Simulation summary

SnGeO₄ in P4̄2₁m, tetragonal
functional: hybrid DFT (HSE06)
theoretical lowest direct bandgap: 3.017 eV

C3S (Ca₃SiO₅) in P4̄3m, cubic, lattice parameters set to Ca₃GeO₅ values
functional: DFT (LDA)
theoretical lowest direct bandgap: 3.221 eV

Sr₂OI₂ in Ibam, orthorhombic, -1% equibiaxial strain in (100)
functional: SCAN+rVV10
theoretical lowest direct bandgap: 3.830 eV

lithium triniobate (LiNb₃O₈) in C2/c, monoclinic
functional: DFT (r2SCAN)
theoretical lowest direct bandgap: 3.444 eV
measured: LiNb3O8 (P21/c): band gap 3.76 eV (powder, diffuse reflectance)